{"formula": "Hf4Ti3N7", "sg": "C2/m", "xc": "r2SCAN meta-GGA", "shortest distance from Ti to its first shell of neighbours [Å]": 2.160, "longest distance from Ti to its first shell of neighbours [Å]": 2.285}
{"formula": "delta-niobium mononitride", "case": "on the lattice of HfN", "experimental value": "unstrained NbN (Fm-3m): Poisson's ratio = 0.26 (sound velocity), Debye temperature = 363 K (calorimetric, heat capacity); unstrained NbN (hexagonal epsilon-NbN, P63/mmc): longitudinal speed of sound = 8.77 km/s (ceramic, 300 K, ultrasonic interferometry), transverse speed of sound = 4.91 km/s (ceramic, 300 K, ultrasonic interferometry)", "xc": "PW91", "Poisson's ratio (Hill average)": 0.307, "longitudinal speed of sound in a polycrystal [km/s]": 6.726, "transverse speed of sound in a polycrystal [km/s]": 3.551, "elastic Debye temperature [K]": 520.9}
{"formula": "4H-Au", "sg": "P63/mmc", "case": "-0.75% uniaxial strain along [0001]", "xc": "DFT (PBEsol)", "remark": "doubtful: the k-mesh, or the interpolation on it, may be too coarse", "density of states within about 0.2 eV of the Fermi level [states/eV per atom]": 0.296}
{"formula": "PbZnTe2", "sg": "R-3m", "xc": "SevenNet-l3i5 (machine-learned potential)", "elastic constant C11 [GPa]": 44.35, "elastic constant C12 [GPa]": 52.06, "elastic constant C13 [GPa]": 30.87, "elastic constant C33 [GPa]": 66.75, "elastic constant C44 [GPa]": -4.89}
{"formula": "Gd2HgSi3", "sg": "P6/mmm, #191", "xc": "PBE+U", "formation energy [eV per atom]": -0.47}
{"formula": "InB3N4", "sg": "R3m", "case": "at 3 GPa", "xc": "DFT (PBE)", "volume [Å³ per atom]": 8.0}
{"formula": "BiSc3SeTe5", "sg": "Cm", "xc": "DFT-LDA", "remark": "doubtful: it includes the strain energy of another functional's geometry", "formation energy [eV per atom]": -0.89}
{"formula": "LiCdF3", "sg": "Pm-3m, #221", "xc": "HSE06@PBE", "computed smallest direct gap [eV]": 3.939}
{"formula": "Cd4Zn4S7Se", "sg": "P3m1", "xc": "PET-OMat-S (machine-learned potential)", "bulk modulus [GPa]": 57}
{"formula": "ZnAl2P2I2", "sg": "R3m", "case": "at 4 GPa", "xc": "rVV10", "density of states within about 0.4 eV of the Fermi level [states/eV per atom]": 0.355}
{"formula": "Mg2Cd2ZnHgTe6", "sg": "C2, #5", "xc": "DFT-LDA", "hole mass (harmonic mean over directions) [m_e]": 0.194}
{"formula": "HfMoN2", "sg": "P-6m2, #187", "xc": "PET-OMat-S (machine-learned potential)", "shear modulus (Hill average) [GPa]": 73.29, "Young's modulus (Hill average) [GPa]": 200.3, "Poisson's ratio (Hill average)": 0.366, "longitudinal speed of sound in a polycrystal [km/s]": 5.910, "transverse speed of sound in a polycrystal [km/s]": 2.714, "elastic Debye temperature [K]": 391.1}
{"formula": "cubic perovskite cesium cadmium fluoride", "sg": "Pm-3m, #221", "case": "+2.4% uniaxial strain along [001]", "xc": "r2SCAN meta-GGA", "electron effective mass [electron masses]": 0.42}
{"formula": "WMoS4", "case": "sheet", "xc": "rev-vdW-DF2", "electron affinity [eV]": 4.23}
{"formula": "Ga5AlAs5Sb", "sg": "P3m1", "xc": "r2SCAN meta-GGA", "formation energy [eV per atom]": -0.41}
{"formula": "Pd2Au3Cd2Si3", "sg": "P2/m", "case": "on the lattice of Pd2Au3In2Si3", "xc": "DFT (PBE)", "remark": "doubtful", "density of states within about 0.2 eV of the Fermi level [states/eV per atom]": 0.366}